First-principles data

AgInAt4 in I-4, +0.8% biaxial strain in the (001) plane; r²SCAN+D4; calculated electronic band gap: 1.70 eV
hexagonal close-packed Ti, +2.4% biaxial strain in the (10-10) plane; r2SCAN meta-GGA; calculated electronic band gap: 0.00 eV [experimental value: unstrained Ti (P63/mmc): band gap 0 eV (a metal, no gap)]
Al2NP in Pmn2_1, -2% biaxial strain in the (001) plane; GGA-PBEsol (remark: doubtful: the gap is so narrow that the bands may be crossed or inverted); calculated electronic band gap: 0.11 eV
Lu2Ti2O7 in C2/m, +3% uniaxial strain along [001], other dimensions held; r2SCAN meta-GGA; calculated electronic band gap: 4.06 eV
Ti3MoGe2 in P-3m1; r2SCAN meta-GGA; calculated electronic band gap: 0.00 eV
YNi2Al in P4/mmm; GGA-PBEsol; calculated electronic band gap: 0.00 eV
TbNbSi in P4/nmm; HSE06 hybrid DFT; calculated electronic band gap: 0.00 eV
W2Si in I4/mcm; DFT-LDA; calculated electronic band gap: 0.00 eV